Calculated properties

ordered Na0.5Li0.5NiO2 in P-1 | DFT (PBEsol) | volume 9.1 Å³/atom
HgSe in P42/mnm | Stillinger-Weber (force field) | volume 30.3 Å³/atom; vs experimental value: HgSe (F-43m): volume = 28.07 Å³/atom (diffraction)
chalcopyrite CuGaS2 in I-42d | PET-OMat-S (machine-learned potential) | volume 19.1 Å³/atom; vs experimental value: volume = 18.72 Å³/atom (diffraction)
LaCu2Al in R-3m | DFT (PBEsol) | volume 19.2 Å³/atom
SbP3S2Se4 in Cm | HSE06+D3(BJ) | volume 21.3 Å³/atom
HgF2 in Pnma | HSE06 hybrid DFT | volume 13.9 Å³/atom; vs experimental value: HgF2 (Fm-3m): volume = 14.17 Å³/atom (diffraction)
Ta3Pb in Cmmm | HSE06 hybrid DFT (remark: doubtful) | volume 19.0 Å³/atom
Cd5ZnS5Se in P3m1 | r2SCAN meta-GGA | volume 25.0 Å³/atom